At the MS-PBEl level, MgYCuAsP (space group Cm) shows a volume of 20.0 Å³ per atom.
At the r²SCAN level, Mg3Cd2ZnTe6 (space group P3m1) shows an energy of formation of -0.80 eV per atom.
At the BEEF-vdW level, N (space group P63/mmc) (+4.5% uniaxial strain along [11-20], other dimensions held) shows an energy relative to the unstrained cell of -0.160 meV/atom and a uniaxial stress, positive in tension of 0.256 GPa.
According to GGA-PBEsol, MgZn2SSe2 (space group I-4m2) ((100) plane strained biaxially by +1%) has a volume of 22.7 Å³ per atom.
According to AM05, D022 VNi3 ((001) plane strained biaxially by +1.5%) has a volume of 10.9 Å³ per atom. Measurements on unstrained VNi3 (I4/mmm) find a volume of 11.31 Å³/atom (diffraction).
According to GGA-PBEsol, Al3B2As5 (space group I-4m2) has a lowest optical phonon at the zone centre (negative if imaginary) of 64.31 cm⁻¹, a mean lattice thermal conductivity at 300 K of 29.68 W/(m K), a lattice thermal conductivity across the c axis at 300 K of 35.48 W/(m K) and a mean lattice thermal conductivity at 300 K with a single isotope of each element of 30.32 W/(m K).
According to MVS, Ga2AsSb (space group P-4m2) ((001) plane strained biaxially by +2.25%, remaining dimensions unchanged) has a theoretical band gap of 1.31 eV. When unstrained GaAs0.5Sb0.5 (alloy, F-43m) is measured, the band gap is 0.81 eV.
According to SevenNet-0 (machine-learned potential), PbZrP2O8 (space group P-3m1) (keeping the BaZrP2O8 lattice) (remark: without LO-TO splitting) has a top optical phonon of 1097 cm⁻¹.
According to r²SCAN, Pd4Se (space group P-421c) has a density of states within about 0.2 eV of the Fermi level of 0.459 states/eV per atom.
According to r²SCAN, Ruddlesden-Popper Ba2SnO4 (space group I4/mmm) (-1% uniaxial strain along [110]) has a lattice constant a of 4.142 Å, a lattice constant c of 13.35 Å, a density of 6.631 g/cm³, a mean distance to the nearest neighbour of 2.236 Å, a shortest distance from Sn to its first shell of neighbours of 2.071 Å and a longest distance from Sn to its first shell of neighbours of 2.071 Å. Experimentally, Ba2SnO4 (I4/mmm) has a density of 6.4 g/cm³ (nanostructure, experimental, nanocrystalline powder, hydrostatic in toluene). Experimentally, unstrained Ba2SnO4 (I4/mmm) has a = 4.141, c = 13.283 Å (powder).
At the AM05 level, WCo3In2 (space group P4/mmm) shows an energy of formation of 0.11 eV per atom.
At the SG4 level, beta-Si3N4 (space group P63/m) shows a volume of 10.4 Å³ per atom. In the lab, Si3N4 (P63/m) shows a volume of 10.40 Å³/atom (295 K, diffraction).